Calculated properties

PBEsol predicts that Li$_2$CdSnTe$_4$ (space group I$\bar{4}$2m, No. 121) has a formation energy of -0.51 eV/atom.

PET-MAD-S 1.6 (machine-learned potential) predicts that KBiTe$_2$ (space group R3m, No. 160) has a formation energy of -0.74 eV/atom.

MACE-MPA-0 (machine-learned potential) gives TaOs2In (space group Fm-3m) a longitudinal speed of sound in a polycrystal of 4.770 km/s, a transverse speed of sound in a polycrystal of 2.337 km/s and an elastic Debye temperature of 308.7 K.

HSE06 gives HfTi$_2$GaB (space group P4/mmm, No. 123) an elastic constant C33 of 352.0 GPa, an elastic constant C44 of 82.85 GPa, a Poisson's ratio (Hill average) of 0.194, a longitudinal speed of sound in a polycrystal of 6.258 km/s, a transverse speed of sound in a polycrystal of 3.855 km/s and an elastic Debye temperature of 500.4 K.

LDA gives Au$_2$AgZn (space group P4/mmm, No. 123) (remark: without LO-TO splitting) a highest zone-center phonon of 187 cm-1.

HSE06 predicts that MgZnO$_2$ (space group P$\bar{3}$m1, No. 164) (under uniaxial strain of +1% in the [0001] direction) has a calculated smallest direct gap of 3.661 eV. Measurements on MgZnO2 (alloy, P63mc) find a band gap of 4.5 eV (film).

PBEsol predicts that Li$_2$ScGaS$_4$ (space group I$\bar{4}$, No. 82) has a calculated band gap of 2.64 eV.

PBEsol gives AgCu$_3$Al$_2$ (space group Cmmm, No. 65) a lowest optical phonon at the zone centre (negative if imaginary) of 99.27 cm⁻¹.